Calculated properties

formula & symmetry & system & functional & remark & result & measured \\
\hline
CuZn3Fe8O16 & C2 & - & r²SCAN+U & - & volume 10.7 Å^3/atom & - \\
MgAl2O4 & P2_1 & - & DFT (r2SCAN) & - & volume 12.3 Å^3/atom & MgAl2O4 (Fd-3m): volume 9.87 Å³/atom (diffraction) \\
Li3FeN2 & Ibam & - & DFT-LDA & - & largest atomic magnetic moment 1.73 μ_B; magnetic polarization J 0.00 T; magnetic energy difference ΔE = E_other − EFM (lowest-energy other order) -92 meV per magnetic atom & - \\
ErRuO4 & P21/c & - & DFT (r2SCAN) & 4f moments left out & net magnetic moment μ 0.00 μB per atom & - \\
NbMnSi & P-62m & (10-11) surface & DFT (r2SCAN) & - & specific surface energy 2.55 J m⁻² & - \\
HfMo3O6 & R-3 & - & DFT (r2SCAN) & - & ρ 7.03 g/cm3; decomposition energy (negative if stable) 110 meV per atom & - \\
BN & P6_3mc & - & G0W0 from r²SCAN & - & calculated direct QP gap (G₀W₀+SOC) 10.04 eV; calculated energy difference between the lowest direct and fundamental quasiparticle gaps (G₀W₀ including spin–orbit coupling) 2.24 eV & - \\
FeInTh2AsO5 & P2_1/m & - & DFT (r2SCAN) & - & heat of formation -2.79 eV/atom & - \\
V2RuSi6 & Cccm & - & DFT (r2SCAN) & - & heat of formation -0.43 eV/atom & - \\
CaPt3P2F2 & C2/m & - & DFT (r2SCAN) & - & heat of formation -1.84 eV/atom & - \\
Mn2NbSn & Fm-3m & - & r²SCAN+rVV10 & - & ρ 8.15 g/cm3; decomposition energy (negative if stable) -12 meV per atom; cohesive energy 4.44 eV/atom; DOS(EF) 0.38 per eV per atom & - \\
Cs2Se2O7 & C2/c & - & hybrid DFT (HSE06) & - & calculated Eg 5.43 eV & - \\
Cr3Ta7O19 & Pm & - & DFT (r2SCAN) & - & largest atomic magnetic moment 3.17 μ_B; magnetic polarization J 0.00 T; magnetic energy difference ΔE = E_other − EFM (lowest-energy other order) -204 meV per magnetic atom & - \\
Ba2Sn2Te & R-3m & - & DFT (r2SCAN) & - & ρ 5.47 g/cm3; decomposition energy (negative if stable) 13 meV per atom; cohesive energy 3.83 eV/atom; DOS(EF) 0.02 per eV per atom & - \\
rock-salt LiI & - & (110) surface & DFT (r2SCAN) & - & specific surface energy 0.17 J m⁻² & - \\
In2SiTe5 & Imm2 & - & r²SCAN+rVV10 & - & heat of formation -0.26 eV/atom & - \\
NiAgZnBi2 & R3m & - & r²SCAN+rVV10 & - & volume 21.3 Å^3/atom & - \\
CrCl2 & Pnnm & - & r²SCAN+rVV10 & - & largest atomic magnetic moment 3.39 μ_B; magnetic polarization J 0.00 T; magnetic energy difference ΔE = E_other − EFM (lowest-energy other order) -12 meV per magnetic atom & ordered moment 3.68 μB (for Cr, 4.2 K) \\
ZrVGe2 & P2_1/m & - & DFT (r2SCAN) & - & ρ 6.94 g/cm3; decomposition energy (negative if stable) 194 meV per atom; cohesive energy 5.00 eV/atom; DOS(EF) 0.41 per eV per atom & - \\
BaZrO2 & P4_2/mmc & - & DFT (r2SCAN) & - & net magnetic moment μ 0.00 μB per atom & - \\
Ruddlesden-Popper Sr2HfO4 & I4/mmm & - & PBE0 & - & net magnetic moment μ 0.00 μB per atom & - \\
MgAl2SiO6 & R-3 & - & DFT (r2SCAN) & - & heat of formation -3.07 eV/atom & - \\
ordered MgFeSn0.5Ge0.5 & P4mm & - & DFT (PBEsol) & - & heat of formation -0.09 eV/atom & - \\
Y2Zr2O7 & P-1 & - & hybrid DFT (HSE06) & - & calculated Eg 5.57 eV & - \\
Lu2Fe9Ga & P-6m2 & - & DFT (r2SCAN) & - & bulk elastic modulus 126 GPa & - \\
TlRuO4 & P2/c & - & hybrid DFT (HSE06) & - & calculated smallest direct band-gap energy Eg,dir 1.86 eV; ρ 8.32 g/cm3 & - \\
CaMoO3 & Imma & - & r²SCAN+rVV10 & - & net magnetic moment μ 0.00 μB per atom & - \\
SrPb(SeO4)2 & I-4 & (101) surface & DFT (r2SCAN) & - & specific surface energy 0.49 J m⁻² & - \\
ordered AlAs0.5P0.5 & I-42d & - & hybrid DFT (HSE06) & - & calculated Eg 2.15 eV & - \\
ZnCoO2 & I-42d & - & hybrid DFT (HSE06) & - & HSE06 mean altermagnetic band splitting 0.009 eV & - \\
BaAlO2(O2) & P1 & - & DFT (r2SCAN) & - & heat of formation -2.43 eV/atom & - \\
Mn4CoSiB2 & C2/m & - & DFT (r2SCAN) & - & ρ 6.76 g/cm3; decomposition energy (negative if stable) 101 meV per atom; cohesive energy 4.66 eV/atom; DOS(EF) 0.52 per eV per atom & - \\